DFT results

Task: estimate the HISS result for CaGe₂IrMn in I-4m2.
Answer: calculated band gap 0.00 eV

Task: estimate the HSE03 result for SiW in P4/nmm.
Answer: calculated band gap 0.00 eV

Q: What does WC give for InO₃Sb in Pnma (+3.6% [010]/[001] shear strain)?
A: The calculated band gap is 1.62 eV.

Task: estimate the HSEsol result for HfNb₂Ni₄Si₈Ta in I4mm (ferromagnetic (101) sheets with alternating magnetization).
Answer: calculated band gap 0.00 eV

Q: What does r²SCAN0 give for Sc₂Se₂Te in Immm ((001) biaxial strain, ε = -1%)?
A: The calculated band gap is 2.23 eV.

Task: estimate the PBEsol result for Cu₂KNaSeTe in P-3m1 (+1.8% [11-20]/[1-100] shear strain).
Answer: calculated band gap 0.00 eV

In experiments on Bi2Se2Te (alloy, R-3m), the band gap is 0.25 eV (ARPES at 10-80 K).
Task: estimate the GW (G₀W₀@r²SCAN) result for Bi₂Se₂Te in R3m.
Answer: calculated band gap 0.73 eV

Task: estimate the HSE06 result for Na2CdGeS4 in Pmn21.
Answer: calculated band gap 2.97 eV